With r2SCAN+U, we obtain for rutile nickel difluoride in P4$_2$/mnm, tetragonal a modulus of rigidity (G) of 44.0 GPa, a Young modulus of 118 GPa, a ν of 0.34, a crystal density of 4.80 g/cm^3, a bulk modulus of elasticity of 123 GPa and a universal anisotropy index A^U of 2.4. As measured, it has a shear modulus of 45.9 GPa (rutile, 300 K, Hill average from single-crystal elastic constants, ultrasonic pulse), a Poisson's ratio of 0.331 (rutile, 300 K, Hill average from single-crystal elastic constants, ultrasonic pulse), a density of 4.72 g/cm³ (pycnometry in benzene) and a bulk modulus of 119.7 GPa (single crystal, Voigt-Reuss-Hill average of measured single-crystal constants).
With r2SCAN+rVV10, we obtain for ordered Hf$_{0.2}$Ti$_{0.8}$Te$_2$ in P$\bar{3}$m1, trigonal a modulus of rigidity (G) of 20.7 GPa, a Young modulus of 50.6 GPa, a ν of 0.22, a crystal density of 6.52 g/cm^3, a bulk modulus of elasticity of 27.9 GPa and a universal anisotropy index A^U of 1.2.
Calculations on Ba$_6$RhPtAu in P$\bar{3}$1c, trigonal with r²SCAN yield a modulus of rigidity (G) of 9.2 GPa, a Young modulus of 23.9 GPa, a ν of 0.30, a crystal density of 5.48 g/cm^3, a bulk modulus of elasticity of 20.2 GPa and a universal anisotropy index A^U of 0.06.
Calculations on WPt$_2$ in Cmcm, orthorhombic with r²SCAN yield a modulus of rigidity (G) of 102 GPa, a Young modulus of 276 GPa, a ν of 0.35, a crystal density of 20.9 g/cm^3, a bulk modulus of elasticity of 314 GPa and a universal anisotropy index A^U of 3.8.
With r²SCAN, we obtain for Ta$_5$Mn in P4/mmm, tetragonal a modulus of rigidity (G) of 79.4 GPa, a Young modulus of 212 GPa, a ν of 0.34, a crystal density of 15.8 g/cm^3, a bulk modulus of elasticity of 214 GPa and a universal anisotropy index A^U of 0.04.
Calculations on Ba$_{13}$Ca$_2$ in P$\bar{1}$, triclinic with r²SCAN yield a modulus of rigidity (G) of 6.0 GPa, a Young modulus of 14.7 GPa, a ν of 0.22, a crystal density of 3.27 g/cm^3, a bulk modulus of elasticity of 8.8 GPa and a universal anisotropy index A^U of 1.9.
Calculations on BaCoS$_2$ in P$\bar{1}$, triclinic with r²SCAN yield a modulus of rigidity (G) of 24.4 GPa, a Young modulus of 63.6 GPa, a ν of 0.30, a crystal density of 4.68 g/cm^3, a bulk modulus of elasticity of 53.3 GPa and a universal anisotropy index A^U of 2.4.
With r²SCAN, we obtain for Au2Al2Se3S in C2 a modulus of rigidity (G) of 15.5 GPa, a Young modulus of 40.1 GPa, a ν of 0.30, a crystal density of 6.30 g/cm^3, a bulk modulus of elasticity of 32.0 GPa and a universal anisotropy index A^U of 2.5.